HSE06+D3(BJ) run on triclinic CH₈N₄O₄S [P1̄] finished: computed smallest direct gap = 7.081 eV
HSEsol run on MgCd2Te3 [Imm2] finished: computed smallest direct gap = 2.027 eV
LDA run on triclinic C₁₃H₁₂N₂O₂ [P1̄], +2.4% (001) biaxial strain finished: computed smallest direct gap = 2.228 eV
PBEsol run on tetragonal Ba₂Ag₂ZnO₂Te₂ [I4/mmm], lattice parameters set to Ba₂Ag₂ZnO₂Se₂ values finished: computed smallest direct gap = 0.325 eV
HSE06 run on monoclinic Zn₅SnS₅Se [Pm] finished: computed smallest direct gap = 2.424 eV
DD-r2SCANH run on monoclinic C₈H₆S₂ [P2₁/c], -0.75% uniaxial strain parallel to [001] finished: computed smallest direct gap = 4.846 eV
rev-vdW-DF2 run on TeI4 [I41/amd], +2.4% biaxial strain in the (001) plane, other dimensions held finished: computed smallest direct gap = 1.505 eV
PBEsol0 run on monoclinic YAsO₄ [P2₁/c] finished: computed smallest direct gap = 4.805 eV
B1WC run on 1T-HfSe₂ [P3̄m1], +1.5% uniaxial strain parallel to [11̄00] finished: computed smallest direct gap = 2.186 eV [measured: unstrained HfSe2 (1T, P-3m1): smallest direct gap 2.02 eV (reflectivity)]
PBE0@PBE run on Pt₃S₂Te₂Se₂, ultrathin sheet finished: computed smallest direct gap = 1.977 eV
M11 run on orthorhombic NaAlSTe [I2₁2₁2₁] finished: computed smallest direct gap = 8.029 eV
HSE06 run on tetragonal Li₂WS₄ [I4̄2m] finished: computed smallest direct gap = 2.666 eV
r2SCAN0+SOC run on hexagonal CsZnP [P6̄m2] finished: computed smallest direct gap = 2.383 eV
r2SCAN+D3(BJ) run on C6Al2Cl10N2S4 [P-1], +2% uniaxial strain along [001], other dimensions held finished: computed smallest direct gap = 0.928 eV
HSE06@PBE run on monoclinic ordered Mg₀.₅Zn₀.₅O [Cm], -0.8% (001) biaxial strain finished: computed smallest direct gap = 3.661 eV [measured: Mg0.5Zn0.5O (alloy, P63mc): band gap 4.5 eV (film)]
TASK run on rhombohedral Mg₃SnSe₂Te₂ [R3m], +1.2% (112̄0) biaxial strain finished: computed smallest direct gap = 2.471 eV
HSE06 run on Ge4SnSTe2Se2 [C2/m] finished: computed smallest direct gap = 0.499 eV
DD-r2SCANH run on monoclinic BaPbHgO₂Cl₂ [Cm] finished: computed smallest direct gap = 5.181 eV
HSE06@PBE run on tetragonal ZnGaAlS₄ [I4̄], at 2 gigapascals finished: computed smallest direct gap = 4.147 eV
r2SCANh run on monoclinic C₆H₁₄N₈NiO₂ [P2₁/c], at 8 gigapascals finished: computed smallest direct gap = 2.317 eV
GLLB-SC run on Sr4Ga6O12S [I-43m] finished: computed smallest direct gap = 5.774 eV
r2SCAN run on Ca4N2HBr [R-3m] finished: computed smallest direct gap = 2.585 eV
LDA run on tetragonal Pb₂MgS₃ [I4/mmm], lattice parameters set to Pb₂CdS₃ values finished: computed smallest direct gap = 1.121 eV
B1WC run on orthorhombic ordered Ga₀.₁₂₅Al₀.₈₇₅As [Pmm2] finished: computed smallest direct gap = 2.128 eV